Calculated properties

DFT (PBE) run on KMgBi(100) surface [P4/nmm], 4.9 Å film finished: ionization energy = 3.06 eV
DFT (PBEsol) run on CaH2(110) surface [Fm-3m], 5.7 Å film finished: ionization energy = 3.12 eV
r2SCAN meta-GGA run on MgTiN2 [Pnma], (001) surface, 7.1 Å film finished: ionization energy = 4.53 eV
DFT-LDA run on ordered In0.5Al0.5Sb(11-20) surface [P3m1], 6.7 Å film finished: ionization energy = 5.10 eV
HSE06 hybrid DFT run on MoSe2, two-dimensional structure finished: ionization energy = 5.71 eV
revPBE run on In2Ga4Se3Te2S, two-dimensional structure (remark: doubtful) finished: ionization energy = 5.50 eV
PBE+D3(BJ) run on wurtzite AlP(10-10) surface, 6.7 Å film finished: ionization energy = 5.65 eV
optB88-vdW run on alpha-GeTe(11-20) surface [R3m], 6.2 Å film finished: ionization energy = 4.81 eV
PBEsol+D3(BJ) run on vacancy-ordered double perovskite Cs2SnCl6(110) surface [Fm-3m], 11.0 Å film finished: ionization energy = 6.83 eV
DFT-LDA run on w-BN(10-10) surface, 11.1 Å film finished: ionization energy = 6.77 eV
HSEsol run on ordered Hf0.5Ti0.5O2(100) surface [I-4m2], 7.7 Å film finished: ionization energy = 7.94 eV
r2SCAN+rVV10 run on TlPbI3 [Cmcm], (110) surface, 17.5 Å film finished: ionization energy = 6.21 eV
rVV10 run on SnBiSbSe4 [R3m], two-dimensional structure, 2 layers (remark: doubtful) finished: ionization energy = 5.48 eV
DFT (PBE) run on MgCdZn2S4(11-20) surface [P3m1], 9.8 Å film finished: ionization energy = 5.98 eV
revPBE+D3(BJ) run on In2SeS [P3m1], sheet, 2 layers finished: ionization energy = 5.46 eV
DFT-LDA run on BiSbSeTe2 [C2/m], two-dimensional structure, 2 layers finished: ionization energy = 5.17 eV
RPBE run on InAlO3(010) surface [Cc], 6.1 Å film finished: ionization energy = 6.28 eV
DFT (PBE) run on Al2NP [R3m], (11-20) surface, 10.3 Å film finished: ionization energy = 4.99 eV
DFT (PBEsol) run on Ga3AlP2As2 [Cm], (010) surface, 5.9 Å film finished: ionization energy = 5.29 eV
rev-vdW-DF2 run on GeSb2SeTe3 [R3m], two-dimensional structure, 1 layer (remark: doubtful) finished: ionization energy = 5.37 eV
DFT (PBE) run on SrLaGaO4(100) surface [I4mm], 3.8 Å film finished: ionization energy = 4.37 eV
r2SCAN meta-GGA run on ordered AlP0.5As0.5(11-20) surface [R3m], 11.9 Å film finished: ionization energy = 5.77 eV
PBE+D3 run on Cu2O(111) surface [Pn-3m], 9.8 Å film finished: ionization energy = 4.76 eV [expt.: ionisation energy 5.78 eV ((111) face, 90 K, 6 eV laser photoemission)]
DFT (PBE) run on Nb2O5 [Pmmn], (010) surface, 13.0 Å film finished: ionization energy = 5.83 eV [expt.: Nb2O5 (phase not stated): ionisation energy 7.79 eV]
LAK run on CdCl2-type CoCl2 [R-3m], sheet, 2 layers finished: ionization energy = 7.02 eV
PBE+D3(BJ) run on 3R-WS2 [R3m], two-dimensional structure, 3 layers (remark: doubtful) finished: ionization energy = 5.00 eV [expt.: WS2 (R3m): ionisation energy 5.74 eV (film, 1 layer)]
HSE06+D3(BJ) run on In2GaSb2As(010) surface [Cm], 6.7 Å film finished: ionization energy = 5.08 eV
HSE06+D3(BJ) run on Ga2O3, (100) film, about 12 Å thick, with In for the outermost Ga finished: ionization energy = 7.73 eV
DFT (PBEsol) run on MgCd3S2Se2(010) surface [Cm], 6.3 Å film finished: ionization energy = 5.88 eV
HSEsol run on zinc-blende AlAs [F-43m], (110) surface, 18.1 Å film finished: ionization energy = 5.83 eV [expt.: AlAs (F-43m): ionisation energy 6 eV]
HSE06@PBE run on GaCl2 [Pnna], (001) surface, 14.2 Å film finished: ionization energy = 7.67 eV
r2SCAN meta-GGA run on RbF, slab model of the (001) surface, about 11 Å thick finished: ionization energy = 6.02 eV